DFT results

RPBE gives TiTa8AlC6 (P-6m2) (remark: doubtful: it includes the strain energy of another functional's geometry) a heat of formation of -0.57 eV per atom.
r2SCAN predicts that C54 TiGe2 (Fddd) has a heat of formation of -0.40 eV per atom.
r2SCAN gives ZrGeO₄ (zirconium germanate) (I4̄m2) (at 6 GPa) a computed minimum direct band gap of 4.211 eV.
HSE06@PBE gives ordered BiOI₀.₅Cl₀.₅ (Pmn2₁) a computed minimum direct band gap of 2.869 eV.
PBE predicts that ordered ZnSe₀.₂₅Te₀.₇₅ (P3m1) has a harmonic mean of the directional hole effective masses of 0.203 m₀, a Hill-averaged shear modulus GH of 22.63 GPa, a modulus of elasticity (Hill average) of 58.31 GPa, a c11 of 78.06 GPa and a c12 of 33.53 GPa.
rev-vdW-DF2 gives SnGeBi2Te5 (R3m) (-1% biaxial strain in the (0001) plane) an a of 4.308 Å, a cell parameter along the c axis of 54.92 Å, a density of 7.038 g/cm³, a mean nearest-neighbor separation of 3.020 Å, a minimum distance from Ge to its nearest neighbors of 2.865 Å and a distance from Ge to its farthest first-shell neighbor of 3.240 Å.
PBE predicts that CoO₂Zn (P3m1) (P3m1 order with 17% unlike pairs) has a net magnetization of 0.73 Bohr magnetons per atom.
MACE-MPA-0 (machine-learned potential) gives Ni₅PdSn₂ (Pmm2) (+2.25% shear strain between [100] and [010]) a strain energy of 1.290 meV per atom and a shearing stress of 1.354 GPa.
PET-OMat-S (machine-learned potential) gives In₂NP (P3m1) (remark: without LO-TO splitting) a top zone-centre optical mode of 458 cm⁻¹.
PBEsol predicts that ordered PbZr₀.₅Ti₀.₅O₃ (Pmm2) has a cell volume per atom of 13.6 Å^3/atom.
PBEsol gives S₆TeW (R3̄) a density of states N(E) averaged over approximately EF ± 0.2 eV of 0.507 states/eV per atom.
PET-MAD-S 1.6 (machine-learned potential) predicts that CsCl-type HgLu has a longitudinal sound velocity vl (polycrystalline) of 2.975 km/s, a polycrystalline transverse sound velocity of 1.519 km/s and a Debye temperature (elastic) of 176.4 K.
Tersoff (force field) predicts that GeSi₂ (Imma) (at 1.5 GPa) has a cell volume per atom of 20.5 Å^3/atom.
HSE03 gives BN₂Sc (P3m1) a computed minimum direct band gap of 3.087 eV.
PBEsol gives Co₂CrSb₂Ti (R3m) an a of 4.092 Å, a cell parameter along the c axis of 20.00 Å, a density of 7.925 g/cm³, a mean nearest-neighbor separation of 2.477 Å, a minimum distance from Cr to its nearest neighbors of 2.477 Å and a distance from Cr to its farthest first-shell neighbor of 2.522 Å.
PBE predicts that CoAl (cobalt aluminide) (P2₁3) (-1% uniaxial strain along [001]) has a density of states N(E) averaged over approximately EF ± 0.2 eV of 0.784 states/eV per atom, a strain energy of 0.882 meV per atom and a uniaxial stress (tension positive) of -2.530 GPa.
GFN1-xTB (tight binding) predicts that B₂NP (P3m1) (+1% biaxial strain in the (11-20) plane) (remark: without LO-TO splitting) has a top zone-centre optical mode of 914 cm⁻¹.
PBE gives a 2D form of InS (indium monosulfide) (+1.5% biaxial strain in its plane) an electron affinity χ of 4.81 eV.
PBE gives Al₇IrPt₄ (P2/m) a cell volume per atom of 17.4 Å^3/atom.
SCAN gives Al₃InN₅Y (Imm2) (on the lattice of YSc3InN5) a computed minimum direct band gap of 0.867 eV.
r2SCAN predicts that delafossite CuO₂Rh (R3̄m) (+1.6% uniaxial strain along [1-100]) has a cell volume per atom of 11.8 Å^3/atom. In the lab, unstrained CuO2Rh (R-3m) shows a volume of 11.71 Å³/atom (diffraction).
PBEsol gives ordered PbZr₀.₅Hf₀.₅O₃ (P4mm) a heat of formation of -2.61 eV per atom.
PBE gives LiGaS2 (Cm) a computed energy band gap of 0.65 eV. As measured, LiGaS2 (Pna21) has an optical gap of 4.02 eV (at 80 K, from a Tauc plot of absorption, on a single crystal).
PBE predicts that a sheet of Bi2S3 has a computed energy band gap of 1.10 eV.